First-principles data

compound; space group; case; theory; remark; result; expt.
SmBi2O4Br; P4/mmm; at 300 K; r²SCAN; -; "upper cut-off frequency enclosing 50% of the integrated spectral thermal conductivity κ(ω) for 100 nm grains 68 1/cm; upper cut-off frequency enclosing 90% of the integrated spectral thermal conductivity κ(ω) for 100 nm grains 313 1/cm"; -
triclinic Ti3HfO8; P-1, triclinic; -; r²SCAN; -; "Hf root mean square displacement (1D RMSD) at 298 K 0.056 Å; Ti root mean square displacement (1D RMSD) at 298 K 0.065 Å; O root mean square displacement (1D RMSD) at 298 K 0.076 Å"; -
monoclinic KSb2; C2/m, monoclinic; -; r²SCAN+rVV10; -; "K a-axis RMS displacement at 298 K 0.173 Å; u_rms(K) along b at 298 K 0.181 Å; r.m.s. amplitude of thermal vibration of K along the c-axis at T = 298 K 0.157 Å; Sb a-axis RMS displacement at 298 K 0.139 Å; u_rms(Sb) along b at 298 K 0.121 Å; r.m.s. amplitude of thermal vibration of Sb along the c-axis at T = 298 K 0.143 Å"; -
orthorhombic FeSc3C4; Immm, orthorhombic; -; r²SCAN; -; calculated band gap Eg 0.00 eV; band gap 0 eV (a metal, no gap)
Ba2Gd(BO3)2Cl; P21/m; -; r²SCAN; -; formation energy -3.16 eV per atom; -
monoclinic GaFeBi2O6; Cm, monoclinic; -; r²SCAN+U and HSE06; has imaginary modes; "optical permittivity ε_opt 5.22; refractive index 2.29; n_max − n_min 0.180; reflectance in the transparent region below the gap 0.153; electronic contribution to the polarizability 18.6 Å³ per formula unit; maximum polar-mode LO frequency ωLO 704 1/cm"; -
Ba2Sr2Fe4O11; Cmmm; at 600 K; r²SCAN+U; "metallic, and in good metals electrons carry most of the heat; the lattice part leaves out scattering by electrons, so may be too high"; "single-grain lattice thermal conductivity κl (a axis, 100 nm grain) 1.8 W/m-K; κL ∥ b (within one 100 nm grain) 1.6 W/m-K; lattice thermal conductivity along the c axis within a single 100 nm grain 2.3 W/m-K"; -
monoclinic K3BAs2; C2/c, monoclinic; -; r²SCAN+rVV10; -; "K root mean square displacement (1D RMSD) at 0 K 0.070 Å; B root mean square displacement (1D RMSD) at 0 K 0.068 Å; As root mean square displacement (1D RMSD) at 0 K 0.055 Å"; -
tetragonal V2BiLaO8; I-4m2, tetragonal; -; r²SCAN; -; "optical permittivity ε_opt 4.59; ε_ion 39.8; refractive index 2.14; n_max − n_min 0.268; reflectance in the transparent region below the gap 0.132; electronic contribution to the polarizability 23.1 Å³ per formula unit"; -
monoclinic SbTeSe; C2/m, monoclinic; at 300 kelvin; r²SCAN+rVV10; -; "upper cut-off frequency enclosing 50% of the integrated spectral thermal conductivity κ(ω) for 100 nm grains 30 1/cm; upper cut-off frequency enclosing 90% of the integrated spectral thermal conductivity κ(ω) for 100 nm grains 76 1/cm"; -
hexagonal CsLiN2H4; P6222, hexagonal; holes; r²SCAN+SOC; The holes are so heavy that they may hop rather than move in bands, which the calculation assumes; "peak τ-scaled power factor σS²/τ at 300 K 11 ×10¹⁰ W/(m K² s); peak τ-scaled power factor σS²/τ at 600 K 10 ×10¹⁰ W/(m K² s); peak τ-scaled power factor σS²/τ at 900 K 10 ×10¹⁰ W/(m K² s)"; -
Mg2Cd3Se5; I-4m2; -; r²SCAN and r²SCAN+rVV10; -; "no 2.331; refractive index for light polarized along the c axis 2.315"; -
tetragonal SnBe2GeP4; I-4, tetragonal; holes; r²SCAN+SOC; -; "S (600 K, doping 1e+18 cm⁻³) 583 μV K⁻¹; S (600 K, doping 1e+19 cm⁻³) 387 μV K⁻¹; S (600 K, doping 1e+20 cm⁻³) 208 μV K⁻¹; S (600 K, doping 1e+21 cm⁻³) 79 μV K⁻¹"; -
tetragonal Ir5Mg2SiB2; P4/mbm, tetragonal; electrons; HSE06+SOC; -; "S (900 K, doping 1e+18 cm⁻³) 10 μV K⁻¹; S (900 K, doping 1e+19 cm⁻³) 10 μV K⁻¹; S (900 K, doping 1e+20 cm⁻³) 10 μV K⁻¹; S (900 K, doping 1e+21 cm⁻³) 14 μV K⁻¹"; -
tetragonal Pd2La2O5; P42/m, tetragonal; -; r²SCAN; -; "(s11 + s12) at T = 0 K 4.11 1/TPa; 0 K compliance matrix element S13 -1.39 1/TPa; 0 K compliance matrix element S33 4.51 1/TPa"; -
cerussite (PbCO3); Pnma, orthorhombic; -; r²SCAN; without LO-TO splitting; highest Γ-point phonon frequency 1494 1/cm; highest zone-centre phonon 1477 cm⁻¹ (298 K, Raman spectroscopy)